Simulation summary

Within r2SCAN+rVV10, MgCd6Se6Te (space group #160) (remark: doubtful: it includes the strain energy of another functional's geometry) is found to have a ΔHf of -0.76 eV/atom.
Mg2PN3 (space group Cmc21) was studied in PBEsol, where its Voigt–Reuss–Hill shear modulus equals 87.39 GPa, its E_Hill equals 221.1 GPa, its νH equals 0.265, its isotropic aggregate VP equals 9.369 km/s, its transverse acoustic velocity vT in polycrystalline form equals 5.297 km/s and its Debye temperature ΘD from the average sound velocity equals 793.4 K.
Ba3Ti2O7 (space group Fmm2) (at 2.5 GPa) was studied in r2SCAN (remark: without LO-TO splitting), where its highest Γ-point phonon frequency equals 626 cm-1.
Cu2HgSiSeTe3 (space group #8) was studied in PBEsol, where its compression modulus equals 59 GPa.
γ-TiCu (space group P4/nmm) (+1.5% biaxial strain in the (110) plane) was studied in PBEsol, where its volume equals 14.1 A^3/atom. Experimentally, unstrained TiCu (P4/nmm) has a volume of 14.22 Å³/atom (diffraction).
Within HSE06, K2TiCl2I4 (space group C2/m) (remark: doubtful) is found to have an electron band mass of 1.61 mₑ.
SiTeS (space group #24) was studied in r2SCANh, where its calculated energy gap equals 2.01 eV.
Within r2SCAN, Ta3NbPt (space group #8) is found to have a density of states within about 0.4 eV of the Fermi energy of 0.808 states/eV per atom, a highest zone-center phonon frequency of the computed cell of 213.5 cm-1 and a mixing energy relative to Nb4Pt and Ta4Pt in the C2/m structure of 6.950 meV atom⁻¹.
Within r2SCAN, Al2CO (aluminum monoxycarbide) (space group #115) is found to have a calculated energy gap of 1.40 eV.
RuPdZnGa (space group #47) was studied in HISS, where its calculated energy gap equals 0.00 eV.
Within optB88-vdW, SnZn4Se5 (space group #119) (remark: doubtful: it includes the strain energy of another functional's geometry) is found to have a ΔHf of -0.57 eV/atom.
SnGeSeTe (space group #160) was studied in WC, where its calculated Eg^dir equals 0.430 eV.
Within r2SCAN, Be2ZnSSe2 (space group Cmc21) is found to have a minimum optical phonon frequency ω_min at the Γ point (imaginary modes negative) of 84.61 cm-1.
Sc2LaAl9 (space group #166) was studied in OFR2, where its calculated energy gap equals 0.00 eV.
Within r2SCAN+rVV10, SrPt2Al9 (space group #191) (on the lattice of SrCo2Al9) is found to have a calculated energy gap of 0.00 eV.
Within WC, hcp Al (space group P63/mmc) is found to have a density of states within about 0.2 eV of the Fermi energy of 0.411 states/eV per atom and a mean Fermi velocity ⟨vF⟩ of 15.13 10⁵ m/s.